First-principles data

Task: estimate the DFT (r2SCAN) result for zincblende CdS.
Answer: V/N 25.4 Å³ per atom
Measurements on it find a volume of 24.81 Å³/atom (diffraction).

Q: What does DFT (r2SCAN) give for HfTiNbN3 [I4mm] (pressure: 1.5 GPa)?
A: The V/N is 10.7 Å³ per atom.

Task: estimate the PET-OMAD-S (machine-learned potential) result for VMoSi2 [Pmm2].
Answer: V/N 13.6 Å³ per atom

Q: What does MS1 give for Sc3GaN [Pm-3m]?
A: The V/N is 17.0 Å³ per atom.

Q: What does BEEF-vdW give for BaCdCu2Hg [F222]?
A: The V/N is 25.1 Å³ per atom.

Task: estimate the vdW-DF-C09 result for NaScS2 [P-3m1].
Answer: V/N 20.0 Å³ per atom

Q: What does rVV10 give for GaSCl [P2_1/m]?
A: The V/N is 24.2 Å³ per atom.

Q: What does PBEsol+D3 give for hexagonal GaN ([1-100] axis strained uniaxially by +1.2%)?
A: The V/N is 11.4 Å³ per atom.
Measurements on unstrained GaN (P63mc) find a volume of 11.52 Å³/atom (diffraction).

Q: What does DFT (PBEsol) give for CaAg2In [Fm-3m] (pressure: 4.5 GPa)?
A: The V/N is 19.6 Å³ per atom.

Q: What does r2SCAN-L give for TiRh3 [Pm-3m]?
A: The V/N is 14.2 Å³ per atom.
Measurements on it find a volume of 13.96 Å³/atom (diffraction).

Q: What does DFT (r2SCAN) give for BaZrN2 [P4/nmm]?
A: The V/N is 18.3 Å³ per atom.

Q: What does DFT (r2SCAN) give for Sn2Ge3SeTe4 [Imm2]?
A: The V/N is 29.2 Å³ per atom.

Q: What does SG4 give for ordered Ga0.2In0.8As0.6P0.4 [R3m]?
A: The V/N is 25.9 Å³ per atom.

Task: estimate the DFT (LDA) result for ordered PtSe1.5Te0.5 [P3m1].
Answer: V/N 20.1 Å³ per atom

Task: estimate the r2SCAN+rVV10 result for Rb2MnI5Br [I4mm].
Answer: V/N 37.2 Å³ per atom

Task: estimate the optPBE-vdW result for MoIrGeSi [Cmmm].
Answer: V/N 14.5 Å³ per atom

Task: estimate the AM05 result for TiTaPtAl5 [Pmm2].
Answer: V/N 15.4 Å³ per atom

Task: estimate the r2SCAN+D3(BJ)-ATM result for Mg2LiCuV2O8 [Amm2].
Answer: V/N 10.7 Å³ per atom

Task: estimate the DFT (LDA) result for Y2Fe2CSi2 [C2/m] (pressure: 1.5 GPa).
Answer: V/N 14.4 Å³ per atom

Task: estimate the rigid-ion Morse (force field) result for anatase TiO2 [I4_1/amd] (biaxial ε∥ = -1%, (100) plane).
Answer: V/N 11.3 Å³ per atom
When unstrained TiO2 (I41/amd) is measured, the volume is 11.36 Å³/atom (diffraction).

Task: estimate the LAK result for Lu3TlC [Pm-3m].
Answer: V/N 22.4 Å³ per atom

Task: estimate the PET-OMat-S (machine-learned potential) result for HfRuPdGa [I-4m2].
Answer: V/N 15.9 Å³ per atom

Q: What does TM give for A15 V3Ge [Pm-3n]?
A: The V/N is 13.2 Å³ per atom.
Experimentally, it has a volume of 13.55 Å³/atom (diffraction).

Task: estimate the DFT (r2SCAN) result for CaAuZn3 [I4mm].
Answer: V/N 19.2 Å³ per atom